First-principles data

hexagonal diamond Si in P6₃/mmc, at 4 GPa by SCC-DFTB (tight binding) → calculated E_g 1.7 eV [experiment: Si (4-layer polytype, P63/mmc) at ambient pressure: band gap = 1.2 eV (optical transmission)]
NaCl-type BaO by TPSS → calculated E_g 2.1 eV [experiment: band gap = 3.9 eV]
Sc₃BTl in Pm3̄m by optB88-vdW → calculated E_g 0.0 eV
zinc-blende GaP in F4̄3m, -0.5% biaxial strain in the (001) plane by GW (G0W0@PBEsol) → calculated E_g 2.0 eV [experiment: unstrained GaP (cubic, F-43m): band gap = 2.26 eV (300 K)]
Ag₂Sn in Fm3̄m by GGA-PBE → calculated E_g 0.0 eV
Sc₃InC in Pm3̄m, on the lattice of Ti3InC by r²SCAN → calculated E_g 0.0 eV
VZrCSi in P4/mmm by LDA (VWN) → calculated E_g 0.0 eV
In3GaN4 in P-4m2 by B3LYP → calculated E_g 1.3 eV
CdHgSe₂ in R3m by r²SCAN (remark: doubtful: so small a gap may close between the k-points) → calculated E_g 0.0 eV
Zn4SeS3 in P-43m by GGA-PBE → calculated E_g 1.7 eV
Mg₃HgSe₄ in P4̄3m by PBE0@PBE → calculated E_g 3.0 eV
Ta4As3P in C2 by GGA-PBEsol → calculated E_g 0.0 eV
Si₂N₂O in Cmc2₁ by r²SCAN → calculated E_g 5.6 eV
NaCl-type SrTe by LDA → calculated E_g 1.7 eV [experiment: smallest direct gap = 3.6 eV (optical spectroscopy)]
TiTaSi₂ in P4/mmm, on the lattice of TiTaAl2 by GGA-PBE → calculated E_g 0.0 eV
Pt2Ga3 in P-3m1, on the lattice of Ni2Ga3 by GGA-PBEsol → calculated E_g 0.0 eV
L21 NbRu₂Al, at 9 GPa by LDA → calculated E_g 0.0 eV
Ca₂PBr in R3̄m, on the lattice of Ca2PI by SCAN → calculated E_g 2.0 eV
LiBC in P63/mmc, -0.5% uniaxial strain along [1-100] by GGA-PBEsol → calculated E_g 0.7 eV
antifluorite K2O in Fm-3m by GW (G0W0@PBEsol) → calculated E_g 3.3 eV
beta-Sn in I4₁/amd, +0.8% biaxial strain in the (001) plane by WC → calculated E_g 0.0 eV [experiment: unstrained Sn (I41/amd): band gap = 0 eV (a metal, no gap)]
Na₂Se in Fm3̄m, on the lattice of Na2S by HSE → calculated E_g 3.4 eV
cubic BaF2 in Fm-3m by HSE06@PBE → calculated E_g 9.0 eV [experiment: band gap = 11.0 eV (cubic fluorite)]
zinc-blende BP in F4̄3m by PBE0@PBE → calculated E_g 2.6 eV [experiment: band gap = 2.1 eV]